Calculated properties

Zn₂Ti₄O (311̄) surface (C2/m); r2SCAN; surface energy per unit area 1.8 J/m²
TaAcO₄ (Cmc2₁); r2SCAN; incompressibility 147 GPa
ZnIr₃ (R3̄m); r2SCAN; mean surface energy of the equilibrium morphology 2.10 J/m²; equilibrium crystal shape (ECS) flatness 1.11; elongation of the equilibrium crystal habit 1; sphericity Ψ of the equilibrium particle shape 0.89; E_form (5 nm NP) 0.180 eV per atom
cubic BAs (F-43m); r²SCAN+rVV10; ρ 5.23 g/cm^3; formation energy ΔE_cp relative to the most competing phases 7 meV atom⁻¹; cohesive energy per atom 4.80 eV per atom [measured: density 5.22 g/cm³]
AlZn₃Zr₂ (R3̄m); r2SCAN; ρ 6.68 g/cm^3; formation energy ΔE_cp relative to the most competing phases 1 meV atom⁻¹; cohesive energy per atom 3.68 eV per atom; electronic density of states at the Fermi level N(E_F) 0.43 per eV per atom
SrGa2Ge2O8 (P21/c); HSE06; volume per atom 15 Å^3/atom [measured: volume 14.67 Å³/atom (diffraction)]
NiTi₃Si₃ (113) surface (C2/m), spin-restricted; r2SCAN; surface energy per unit area 2.0 J/m²
ScAgTe₂ (P4̄2₁m); HSE06; calculated minimum direct energy gap 1.05 eV; calculated E_g^SOC 0.90 eV
InCe₂O₂ (I4/mmm); HSE06; enthalpy of formation -2.6 eV per atom
NiAsO₃ (P3̄1m); r²SCAN+U+rVV10; calculated minimum direct energy gap 3.02 eV; calculated E_g^SOC 2.47 eV
AlBa₂Ge₂ (C2/m); PBEsol; volume per atom 30 Å^3/atom
Ba4CoO6 (R-3c), (11-20) surface, no spin; r²SCAN+rVV10; vacuum work function 2.6 eV
KPN₂ (I4̄2d); r²SCAN+rVV10; enthalpy of formation -0.8 eV per atom
CuMgLuAs₂ (P3m1); r²SCAN+rVV10; calculated minimum direct energy gap 1.52 eV
Co₂SiO₄ (Imma), point defect v_O⁰, in the oxygen-rich limit; r2SCAN; defect formation enthalpy ΔH_f 4.2 eV
Cu₁₅Sr₈LiO₁₆ (C2/m); HSE06; magnetic moment 0.0 μB per atom
Ho2Pd2Pb (Cmmm); r2SCAN; enthalpy of formation -0.9 eV per atom
Ga₃Ti₂Zr₃ (P6₃/mcm); r2SCAN; ρ 6.43 g/cm^3; formation energy ΔE_cp relative to the most competing phases -8 meV atom⁻¹; cohesive energy per atom 4.95 eV per atom; electronic density of states at the Fermi level N(E_F) 0.62 per eV per atom
CuAlSnS4 (Imma); an optimally tuned hybrid (PBE-based, with a spin-orbit correction); calculated optimally tuned hybrid-functional separation between the lowest direct gap and the fundamental gap 0.06 eV
AlPt₄Ge₃ (Cm); r2SCAN; ρ 12.70 g/cm^3; formation energy ΔE_cp relative to the most competing phases 122 meV atom⁻¹; cohesive energy per atom 5.25 eV per atom; electronic density of states at the Fermi level N(E_F) 0.33 per eV per atom
CaSiF₆ (R3̄); r²SCAN+rVV10; volume per atom 12 Å^3/atom
In₂BiTe₃ (P3̄m1); RPBE (remark: +0.25 eV on another face); RPBE ΔE_ads(*H) 0.46 eV
CdAsP (I2₁2₁2₁), point defect v_Cd⁰; r2SCAN; vacancy-induced change in total magnetic moment 0.40 μB
ZnCuAgGeTe₄ (I4̄); r2SCAN; shear modulus 20 GPa; Young's modulus (Y) 54 GPa